How well do first-principles methods describe cubic BaOsO3?

Lattice constant a. Calculations give 4.027 Å with r2SCAN meta-GGA. Experiment gives 4.026 Å (polycrystal).

Band gap. Calculations give 0.00 eV with BEEF-vdW, 0.00 eV with HSE06 hybrid DFT, 0.00 eV with DFT-LDA, 0.00 eV with r2SCAN meta-GGA, 0.00 eV with r2SCAN+SOC and 0.00 eV with DFT (PBEsol). Measurements give 0 eV (a metal, no gap).